Within PET-OMat-S (machine-learned potential), trigonal zinc sulfide (space group P3m1) is found to have an average volume per atom of 20 A^3/atom. When ZnS (16-layer polytype, P63mc) is measured, the volume is 19.78 Å³/atom (diffraction).